Simulation summary

monoclinic SrHfV2O8 (strontium hafnium vanadium oxide) (space group C2/m), ε_[001] = +0.75%, uniaxial
functional: HSE06+BSE
binding energy of the lowest direct exciton: 1.364 eV
energy of the lowest bright exciton: 3.446 eV
refractive index at 589 nm with excitons: 2.032

trigonal Ba3Sc2ZrO9 (barium scandium zirconium oxide) (space group P-3m1), +4.5% (11-20) biaxial strain, out-of-plane dimension fixed
functional: r²SCAN
lowest optical phonon at the zone centre (negative if imaginary): 60.54 cm⁻¹

AlNiCu4 (space group P4/mmm)
functional: GGA-PBEsol
remark: doubtful: it relaxed to a cell whose proportions differ from the given one's by over 8%
lowest optical phonon at the zone centre (negative if imaginary): 129.4 cm⁻¹

tetragonal BeAg2SnS4 (beryllium silver tin sulfide) (space group I-42m)
functional: TPSS
electron effective mass: 0.16 m_e

TiNi2In (space group Fm-3m)
functional: GGA-PBEsol
formation energy: -0.39 eV/atom
measured: formation enthalpy = -114 kJ/mol, or -0.295 eV per atom (by high-temperature direct reaction calorimetry)

Ba2CoAgN (space group P4/mmm)
functional: HSE
density of states within about 0.4 eV of the Fermi level: 0.403 states/eV per atom

tetragonal BaVNiP2 (barium vanadium nickel phosphide) (space group I-4m2), +1.6% (110) biaxial strain, out-of-plane dimension fixed
functional: SevenNet-0 (machine-learned potential)
remark: without LO-TO splitting
highest zone-center phonon: 309 cm-1

orthorhombic Ba5OSe4 (space group Immm)
functional: GGA-PBEsol
volume: 32.1 Å³/atom

tetragonal Hf-Au compound HfAu3 (space group I4/mmm)
functional: HISS
volume: 18.0 Å³/atom

rhombohedral MgBeZn2Se4 (magnesium beryllium zinc selenide) (space group R3m)
functional: LAK
electron effective mass: 0.19 m_e

orthorhombic Au3Ca6Pd2Sb (space group Immm)
functional: r²SCAN
formation energy: -0.82 eV/atom

TiCu2Al (space group Fm-3m), +3% uniaxial strain along [110], other dimensions held
functional: HISS
calculated band gap: 0.00 eV